Compound	Symmetry	Case	Theory	Atomic volume [Å^3/atom]	measured
MgLa2Ge2	P4/mbm	-	DFT (PBEsol)	25.2	-
Pt2Ni2GeSi3	P4mm	+1% biaxial strain in the (001) plane	DFT (PBE)	14.0	-
wurtzite AlP	-	at p = 8 GPa	DFT (PBEsol)	18.9	-
ordered In₀.₅Ga₀.₅P₀.₅Sb₀.₅	Pmm2	-	DFT (PBEsol)	26.8	-
RuMo₃Si₈	Cmmm	-1% [010] uniaxial strain	PET-OMat-S (machine-learned potential)	15.2	-
Ba₃WO₆	R3̄	(0001) biaxial strain, ε = +1.6%	DFT (PBEsol)	18.3	-
CrFeZnIn	P4mm	-	SevenNet-0 (machine-learned potential)	14.9	-
Ag	Im3̄m	-	MACE-MPA-0 (machine-learned potential)	18.3	Ag (Fm-3m): volume 17.05 Å³/atom (293 K, diffraction)